ThOF2 (space group Pmmn) was studied in DFT (r2SCAN), where its volume equals 13 Å³/atom.
Mg4Cu4AsP3 (space group I4mm) was studied in rMS-RPBEl, where its volume equals 16 Å³/atom.
Within DFT (PBEsol), SrBr2 (space group Pnma) is found to have a volume of 34 Å³/atom. Measurements on it find a volume of 37.65 Å³/atom (diffraction).
CsRbO2Cl (space group Cm) was studied in SevenNet-0 (machine-learned potential), where its volume equals 31 Å³/atom.
Within DFT (r2SCAN), MgZnSiO4 (space group Cmc2_1) is found to have a volume of 9 Å³/atom.
Within rSCAN, SrSn2Te3 (space group P-3m1) is found to have a volume of 35 Å³/atom.
Sb3AlSe2S2Te2 (space group Cm) was studied in PET-OMat-S+D3(BJ) (machine-learned potential), where its volume equals 27 Å³/atom.
Hf2RuZn (space group Fm-3m) was studied in DFT (PBEsol), where its volume equals 17 Å³/atom.
Mn2Sn (space group P4/nmm) was studied in DFT (r2SCAN) (remark: doubtful), where its volume equals 19 Å³/atom. Experiment gives Mn2Sn (P63/mmc) a volume of 15.48 Å³/atom (diffraction).
In2B2NSb3 (space group P3m1) was studied in SCAN+rVV10, where its volume equals 21 Å³/atom.
HfS2 (space group Pca2_1) was studied in vdW-DF, where its volume equals 21 Å³/atom.
SrSO4 (space group I41/amd) was studied in DFT (PBEsol), where its volume equals 14 Å³/atom. Experimentally, SrSO4 (Pnma) has a volume of 12.78 Å³/atom (diffraction).
RhCu2In (space group Cmmm) was studied in HISS, where its volume equals 14 Å³/atom.
MgHfN2 (space group R-3m) was studied in PET-MAD-S 1.6 (machine-learned potential), where its volume equals 11 Å³/atom.
Within DFT (PBEsol), MgCdSnS3 (space group P3m1) is found to have a volume of 20 Å³/atom.
Hf4PbSiAs6 (space group I-42m) was studied in hybrid DFT (HSE06), where its volume equals 19 Å³/atom.
Within DFT (PBEsol), CuSnAsTe (space group R3m) is found to have a volume of 27 Å³/atom.
α-AgGaO2 was studied in DFT-LDA, where its volume equals 12 Å³/atom. When AgGaO2 (Pna21) is measured, the volume is 13.59 Å³/atom (293 K, diffraction).
HfSe (space group P-6m2) was studied in DFT-LDA, where its volume equals 18 Å³/atom.
Within hybrid DFT (HSE06), KCaScF6 (space group P-6) is found to have a volume of 12 Å³/atom.
Within DFT-LDA, Ba2AlAsO6 (space group Fm-3m) is found to have a volume of 12 Å³/atom.
KNaMg2As2 (space group P4mm) was studied in DFT-LDA, where its volume equals 24 Å³/atom.
LiSbAs2 (space group I-42d) was studied in DFT (PBEsol), where its volume equals 26 Å³/atom.
Within DFT (PBEsol), Ga3AsSb2 (space group P3m1) (under 4 GPa) is found to have a volume of 25 Å³/atom.
Ag6AsPS8 (space group Pm) (under uniaxial strain of -0.8% in the [100] direction) was studied in hybrid DFT (HSE06), where its volume equals 22 Å³/atom.
Ti3Zn6Si2Ge (space group C2/m) was studied in r²SCAN+D3(BJ)-ATM, where its volume equals 14 Å³/atom.
Within DFT (r2SCAN), Ba2PbGeO6 (space group P2_1) is found to have a volume of 18 Å³/atom.
Within DFT (r2SCAN), InGaS3 (space group P6_3/mmc) is found to have a volume of 21 Å³/atom.
YTiF6 (space group Fm-3m) was studied in PET-OMat-S (machine-learned potential), where its volume equals 18 Å³/atom.
WPtAg (space group P4/nmm) (+1.2% (001) biaxial strain) was studied in PET-OMat-S (machine-learned potential), where its volume equals 17 Å³/atom.
Within HSE06+D3(BJ), Ta3S2 (space group I4/mmm) (remark: doubtful: this method may have relaxed the cell to another structure than the given one) is found to have a volume of 15 Å³/atom. In the lab, Ta3S2 (Aem2) shows a volume of 18.05 Å³/atom (diffraction).
Within hybrid DFT (HSE06), In3Ga4P6As (space group R3m) (+1.5% (0001) biaxial strain) is found to have a volume of 24 Å³/atom.